| crystal | space group | case | theory | remark | result | experimental value |
|---|---|---|---|---|---|---|
| TaTiIr4 | F-43m, no. 216 | - | PET-MAD-S 1.6 (machine-learned potential) | - | cell volume per atom 15.9 Å^3/atom | - |
| Sc4Ti3O12 | R-3, no. 148 | - | SevenNet-l3i5 (machine-learned potential) | - | G_VRH 88.88 GPa; Young's modulus E in the Hill approximation 228.5 GPa; elastic constant C11 339.7 GPa; elastic constant C12 162.5 GPa; elastic constant C13 120.3 GPa; elastic constant C33 195.1 GPa | - |
| NbGaBi | Cc, no. 9 | - | SCAN | doubtful: it includes the strain energy of another functional's geometry | ΔE_f -0.01 eV per atom | - |
| GeSi9 | I-4, no. 82 | on the lattice of SnSi9 | GGA-PBE | without LO-TO splitting | maximum zone-center phonon frequency (no LO-TO splitting) 472 1/cm | - |
| omeiite (OsAs2) | Pnnm | - | GGA-PBE | - | cell volume per atom 17.4 Å^3/atom | volume 16.82 Å³/atom (diffraction) |
| MgAl2HfO6 | P4/mmm, no. 123 | - | GGA-PBE | - | K_0 199 GPa | - |
| Ni3SO6 | R3, no. 146 | - | GGA-PBEsol | not the ground state | total magnetic moment per atom 0.60 Bohr magnetons per atom | - |
| Ag2ClI | R-3m, no. 166 | - | MACE-MPA-0 (machine-learned potential) | - | K_0 35 GPa | - |
| HfZrO4 | Pc | - | HSE06@PBE | - | computed lowest direct bandgap 6.304 eV | - |
| Sr2Cu2SiGe | Pmm2 | +2% biaxial strain in the (001) plane | GGA-PBEsol | - | computed band-gap energy 0.00 eV | - |
| PbCaHf2O6 | P4/mmm, no. 123 | - | DFT-LDA | - | ΔE_f -3.15 eV per atom | - |
| PdPt | R-3m, no. 166 | - | DFT-LDA | - | density 17.39 g/cm^3; mean nearest-neighbour (NN) spacing 2.726 Å; unit-cell parameter a 2.726 Å; lattice parameter c 13.42 Å; ⟨d_NN⟩ (Pt site, 12-fold coordination) 2.731 Å | - |
| ZnSe | P3m1 | - | GLLB-SC | - | electron effective mass 0.12 m_e | ZnSe (F-43m): electron mass 0.141 m_e (cyclotron mass at 117 meV photon energy, cyclotron resonance) |
| ScTaCl8 | P2, no. 3 | +2% biaxial strain in the (001) plane | PBE+D3(BJ) | - | lowest optical-branch frequency at the BZ center (negative for an imaginary mode) 38.95 1/cm; direction-averaged optical dielectric constant 3.411 | - |
| GaAlSe3 | C2/m, no. 12 | -1% biaxial strain in the (001) plane | PET-OMat-S (machine-learned potential) | - | cell volume per atom 22.7 Å^3/atom | - |
| Ni2In-type Co2Ge | - | at 5 GPa | r²SCAN | - | unit-cell parameter a 3.932 Å; lattice parameter c 4.901 Å; density 9.641 g/cm^3; mean nearest-neighbour (NN) spacing 2.330 Å; shortest Ge–neighbor distance in the first coordination shell 2.270 Å; distance from Ge to its farthest first-shell neighbor 2.580 Å | Co2Ge (NiAs type, P63/mmc) at ambient pressure: a = 3.917, c = 5.045 Å; Co2Ge (hexagonal, P63/mmc) at ambient pressure: density 8.91 g/cm³ |
| HfSn3S7Se | P3m1, no. 156 | at 3 GPa | HSE06@PBE | - | computed lowest direct bandgap 1.896 eV | - |
| Ta2WTiO8 | Pm | - | revTPSS | - | cell volume per atom 11.5 Å^3/atom | - |
| rock-salt ZnO | - | - | RPBE | doubtful | reciprocal of the direction-averaged inverse hole effective mass 0.799 m_e | ZnO (wurtzite, P63mc): hole mass 0.59 m_e (single value) |
| LaYCo4P4 | C2/m, no. 12 | +2% biaxial strain in the (001) plane, other dimensions held | GGA-PBE | - | density of states within about 0.2 eV of the Fermi energy 0.465 states/eV per atom; spin polarisation of the electronic states near the Fermi level 5.46 %; max. atomic spin moment m_s 0.793 μB; average in-plane stress (σ_xx + σ_yy)/2 (tensile > 0) 5.501 GPa | - |
| WMoCuAl5 | P4/mmm, no. 123 | -1.6% biaxial strain in the (001) plane | PW91 | - | cell volume per atom 14.4 Å^3/atom | - |
| tetragonal SnF2 | - | +4.5% uniaxial strain along [001] | DFT-LDA | - | reciprocal of the direction-averaged inverse hole effective mass 1.848 m_e | - |
| YVO3 | P6_3/mmc, no. 194 | - | GGA-PBE | - | ΔE_f -2.85 eV per atom | - |
| Ga2NP | P3m1, no. 156 | - | GGA-PBE | - | ΔE_f -0.18 eV per atom | - |
| FeB-type TiSi | Pnma, no. 62 | +3% uniaxial strain along [001] | GGA-PBE | - | cell volume per atom 15.2 Å^3/atom | - |
| Nb4W2C3 | C2/m, no. 12 | - | PET-OMAD-S (machine-learned potential) | - | K_0 227 GPa | - |
| MgZn2In2O6 | R3m, no. 160 | - | TPSS | - | electron effective mass 0.20 m_e | - |
| BaNi2As2 | C2/m, no. 12 | +2.4% biaxial strain in the (001) plane, other dimensions held | GGA-PBEsol | - | mean nearest-neighbour (NN) spacing 2.542 Å; shortest Ba–neighbor distance in the first coordination shell 3.421 Å; distance from Ba to its farthest first-shell neighbor 4.211 Å | - |
| TiCrN2 | P-3m1, no. 164 | +1% biaxial strain in the (0001) plane | GGA-PBEsol | - | strain perpendicular to the (0001) plane -0.708 % | - |
| cubic CrN | - | - | GGA-PBE | not the ground state | density of states within about 0.2 eV of the Fermi energy 0.821 states/eV per atom; Fermi velocity averaged over the Fermi surface 2.231 10⁵ m/s; spin polarisation of the electronic states near the Fermi level 78.31 %; max. atomic spin moment m_s 2.909 μB | ordered moment 2.4 μB (for Cr, in the orthorhombic phase below the Néel point, by neutron diffraction) |
| InGa4N3As2 | R3m, no. 160 | - | PET-OMAD-S (machine-learned potential) | - | K_0 101 GPa | - |
| HfSiC2 | P3m1, no. 156 | - | PET-OMat-S+D3(BJ) (machine-learned potential) | - | elastic constant C44 5.21 GPa; Poisson's ratio from the Hill-averaged bulk and shear moduli 0.397 | - |